Calculated properties

| crystal | symmetry | case | theory | result | observed |
|---|---|---|---|---|---|
| ω-Ti | - | +2.4% [1-100] uniaxial strain | HSE06 | lowest zone-center optical phonon frequency (negative if imaginary) 50.31 cm^-1 | - |
| AgSnSeF | P4/nmm, #129 | - | N12 | lowest zone-center optical phonon frequency (negative if imaginary) -70.70 cm^-1 | - |
| HgZn<sub>3</sub>Se<sub>2</sub>Te<sub>2</sub> | R3m, #160 | +2% [1-100] uniaxial strain | MACE-MPA-0 (machine-learned potential) | lowest zone-center optical phonon frequency (negative if imaginary) 25.00 cm^-1 | - |
| 27R-SiC | R3m, #160 | under biaxial strain of +0.8% in the (0001) plane | r²SCAN | lowest zone-center optical phonon frequency (negative if imaginary) 103.3 cm^-1; relative permittivity ε<sub>r</sub> (electronic contribution, averaged over directions) 6.651; mean long-wavelength refractive index 2.579; linear birefringence (e-ray index minus o-ray index) 0.033 | unstrained SiC (6-layer polytype, P63mc): size of the birefringence 0.043 (at 589 nm, Thibault's sodium-light value); unstrained SiC (phase not stated): electronic permittivity 6.7 (approximate), refractive index 2.67 (at 589 nm) |
| Sb<sub>4</sub>Se<sub>4</sub>I<sub>3</sub>Cl | Cm, #8 | - | r2SCAN+D3(BJ) | lowest zone-center optical phonon frequency (negative if imaginary) 18.62 cm^-1 | - |
| L21 TaNi<sub>2</sub>Al | - | +1% (001) biaxial strain, out-of-plane dimension fixed | r²SCAN | lowest zone-center optical phonon frequency (negative if imaginary) 117.3 cm^-1 | - |
| La<sub>2</sub>AsBi | R-3m, #166 | - | GGA-PBEsol | lowest zone-center optical phonon frequency (negative if imaginary) 91.36 cm^-1 | - |
| cesium aluminum bismuth hydride (CsAlBiH) | P3m1, #156 | - | PET-MAD-S 1.6 (machine-learned potential) | lowest zone-center optical phonon frequency (negative if imaginary) 59.39 cm^-1 | - |
| calcium aluminum tantalum oxide (Ca<sub>2</sub>AlTaO<sub>6</sub>) | Fm-3m, #225 | constrained to the Sr<sub>2</sub>AlTaO<sub>6</sub> lattice | HSE06 | lowest zone-center optical phonon frequency (negative if imaginary) -172.5 cm^-1 | - |
| cadmium oxide (CdO) | P6<sub>3</sub>mc, #186 | - | r²SCAN | lowest zone-center optical phonon frequency (negative if imaginary) 36.00 cm^-1 | - |
| lead tin mercury selenide (Pb<sub>2</sub>Sn<sub>2</sub>HgSe<sub>5</sub>) | Cm, #8 | constrained to the Pb<sub>2</sub>Sn<sub>2</sub>HgS<sub>5</sub> lattice | GGA-PBEsol | lowest zone-center optical phonon frequency (negative if imaginary) 30.31 cm^-1 | - |
| rubidium lithium thorium oxide (Rb<sub>2</sub>Li<sub>2</sub>ThO<sub>4</sub>) | C2/m, #12 | +2.25% (010) biaxial strain, out-of-plane dimension fixed | r²SCAN | lowest zone-center optical phonon frequency (negative if imaginary) 37.11 cm^-1; relative permittivity ε<sub>r</sub> (electronic contribution, averaged over directions) 3.166; mean long-wavelength refractive index 1.779 | - |
| Cd2Ag3 | Immm | -4.5% uniaxial strain along [001], other dimensions held | PET-OMat-S (machine-learned potential) | lowest zone-center optical phonon frequency (negative if imaginary) 51.39 cm^-1 | - |
| Ag<sub>2</sub>InGaSSe<sub>3</sub> | P1, #1 | - | PET-OMAD-S (machine-learned potential) | lowest zone-center optical phonon frequency (negative if imaginary) 25.60 cm^-1 | - |
| Hf3Te5Se | R3 | on the lattice of Ti3Te5Se | rVV10 | lowest zone-center optical phonon frequency (negative if imaginary) 68.83 cm^-1 | - |
| La<sub>3</sub>Y<sub>3</sub>Bi<sub>3</sub>Te<sub>2</sub>Se | Cm, #8 | - | GGA-PBEsol | lowest zone-center optical phonon frequency (negative if imaginary) 47.92 cm^-1 | - |